Calculated properties

According to HSE, rhombohedral elemental nitrogen (R-3c) has a computed minimum direct band gap of 9.77 eV. Experimentally, N2 (Pa-3) has an optical gap of 8.5 eV (film, 6 K, VUV absorption).
At the r²SCAN level, orthorhombic CaO3 (Aea2) shows a computed Kane energy EP of the lowest direct interband transition of 0.00 eV.
At the r²SCAN level, NiAs-type PtSn (P63/mmc) shows a bulk modulus B0 of 146 GPa.
According to r²SCAN, tetragonal AgCuZnGeTe4 (I-4) has a shear elastic modulus of 20 GPa and a modulus of elasticity of 54 GPa.
According to r²SCAN, tetragonal Pt8Ga (I4/mmm) has a formation energy from the elements of -0.20 eV/atom.
At the r²SCAN level, cubic PaBe13 (Fm-3c) shows a total magnetic moment per atom of 0.00 μB/atom.
According to r²SCAN, cubic Tc3Ru (Pm-3m) has a total magnetic moment per atom of 0.00 μB/atom.
According to r2SCAN+rVV10, a (0001) slab of hexagonal Mg2RhGe (P63/mmc) has a surface energy σ of 1.00 J m⁻².